Simulation summary

Measurements on MgTi2O5 (Cmcm) find a bulk modulus of 165 GPa (karrooite (pseudobrookite type), ordered cations, K' fixed at 4, high-pressure X-ray diffraction). karrooite (MgTi2O5) (space group #63) was studied in r2SCAN+rVV10, where its bulk modulus equals 181 GPa. Experimentally, Co2MnSi (Fm-3m) has a saturation moment per atom of 1.25 μB (L2_1 Heusler). Heusler Co2MnSi was studied in revPBE+D3, where its net spin moment equals 1.25 Bohr magnetons per atom. NaCl-type HfC was studied in PET-OMat (a learned potential that was trained on PBE), at its own relaxed structure and not DFT's, where its mean atomic volume equals 12.5 Å³/atom. Experiment gives AlN (P63mc) a C33 of 390 GPa, a C44 of 125 GPa (wurtzite, 298 K) and a C66 of 135 GPa (wurtzite, 300 K, from (C11-C12)/2). wurtzite AlN (space group P63mc) was studied in r2SCAN+D4, where its elastic stiffness constant C33 equals 386 GPa, its elastic stiffness constant C44 equals 124 GPa and its elastic stiffness constant C66 equals 136 GPa. Experimentally, NaBr (Fm-3m) has a zone-centre TO phonon of 134 cm⁻¹ (infrared reflectivity oscillator fit). Within r2SCAN meta-GGA, rock-salt NaBr (space group #225) is found to have a zone-centre transverse optical phonon frequency of 139 cm-1. HT-LiCoO2 (on the r2SCAN+U structure) was studied in PBE0, where its calculated VBM–CBM gap equals 5.02 eV. Measurements on AgCd2GaS4 (Pmn21) find a = 8.139, b = 6.939, c = 6.601 Å (293 K, diffraction, on the paper's own axes). wurtz-stannite AgCd2GaS4 was studied in rev-vdW-DF2, where its a-axis lattice constant equals 8.167 angstrom, its unit-cell edge length b equals 6.937 angstrom and its c-axis length equals 6.650 angstrom. hexagonal Sc5Sn3 (space group #193) was studied in optB86b-vdW, where its ΔE_f equals -0.73 eV per atom. Within G0W0@PBE, hexagonal Li3N (space group #191) (on the r2SCAN structure) is found to have a calculated smallest valence-to-conduction band separation at the same k-point of 2.27 eV. Measurements on AuSe (C2/m) find a formation enthalpy of -8.361 kJ/mol (powder, 298.15 K, EMF of solid-state galvanic cells). monoclinic AuSe (space group #12) was studied in r2SCAN meta-GGA, where its ΔE_f equals -0.13 eV per atom. Experimentally, PbS (Fm-3m) has a highest zone-centre phonon of 65.04 cm⁻¹ (300 K, zone-centre TO phonon). galena (PbS) was studied in optB88-vdW (remark: without LO-TO splitting), where its maximum zone-center phonon frequency (no LO-TO splitting) equals 61 cm-1. When Ta2NiS5 (Cmcm) is measured, the optical gap is 0.27 eV (for direct transitions, at an unstated temperature, by infrared spectroscopy, on a single crystal). orthorhombic Ta2NiS5 (space group #63) was studied in HSE06 hybrid DFT, where its calculated VBM–CBM gap equals 0.56 eV. Measurements on SrS (Fm-3m) find an electronic permittivity of 4.36 (rock-salt). rock-salt SrS (space group Fm-3m) was studied in DFT (PBEsol), where its electronic contribution to the dielectric constant equals 4.85. In the lab, Bi2Hg3S2Cl8 (C2/m) shows a band gap of 3.26 eV (optical measurement). monoclinic Bi2Hg3S2Cl8 (space group #12) was studied in PBE0, where its calculated smallest valence-to-conduction band separation at the same k-point equals 4.63 eV. Experiment gives TaAl3 (I4/mmm) a volume of 15.75 Å³/atom (293 K, diffraction). Within MACE-MPA-0 (a learned potential that was trained on PBE), at its own relaxed structure and not DFT's, D022 TaAl3 is found to have a mean atomic volume of 15.3 Å³/atom. Experimentally, ZrCr2 (Fd-3m) has a bulk modulus of 162 GPa (C15). cubic Laves phase ZrCr2 was studied in rVV10, where its bulk modulus equals 181 GPa.